{"formula": "CdAlAsS", "sg": "R3m", "case": "on the lattice of CdAlSbS", "xc": "r²SCAN+rVV10", "computed band gap E_g [eV]": 1.10}
{"formula": "B3KS5", "sg": "No. 1", "case": "+2.4% uniaxial strain along [010]", "xc": "HSE06 hybrid DFT", "computed band gap E_g [eV]": 3.65}
{"formula": "SrAl2O4", "sg": "Pnma", "xc": "HSE06 hybrid DFT", "computed band gap E_g [eV]": 6.27, "expt.": "SrAl2O4 (P21): band gap 6.5 eV"}
{"formula": "α-dilanthanum trisulfide", "xc": "HISS", "computed band gap E_g [eV]": 2.08, "expt.": "La2S3 (phase not stated): band gap 2.91 eV"}
{"formula": "SiP (silicon monophosphide)", "sg": "No. 12", "case": "+3% uniaxial strain along [010]", "xc": "r²SCAN+D3(BJ)", "computed band gap E_g [eV]": 0.87, "expt.": "unstrained SiP (Cmc21): band gap 1.71 eV"}
{"formula": "CuZr2", "sg": "No. 12", "case": "at 5 GPa", "xc": "r2SCAN meta-GGA", "computed band gap E_g [eV]": 0.00, "expt.": "CuZr2 (I4/mmm) at ambient pressure: band gap 0 eV (a metal, no gap)"}
{"formula": "BaO3", "sg": "Aea2", "xc": "r²SCAN+D3(BJ)", "computed band gap E_g [eV]": 3.04}
{"formula": "Ag3Cu2V", "sg": "No. 123", "xc": "HSE06 hybrid DFT", "remark": "not the ground state; doubtful", "computed band gap E_g [eV]": 0.00}
{"formula": "Pb7Si3", "sg": "No. 160", "xc": "HISS", "computed band gap E_g [eV]": 0.00}
{"formula": "LiLaS2", "sg": "I41/amd", "xc": "mTASK", "computed band gap E_g [eV]": 3.71}
{"formula": "GeHf2", "sg": "No. 140", "case": "-2% biaxial strain in the (001) plane", "xc": "r²SCAN+SOC", "computed band gap E_g [eV]": 0.00, "expt.": "unstrained GeHf2 (I4/mcm): band gap 0 eV (metallic, no gap)"}
{"formula": "AlCu", "sg": "No. 10", "xc": "HSEsol", "computed band gap E_g [eV]": 0.00, "expt.": "AlCu (body-centered orthorhombic): band gap 0 eV (metallic, no gap)"}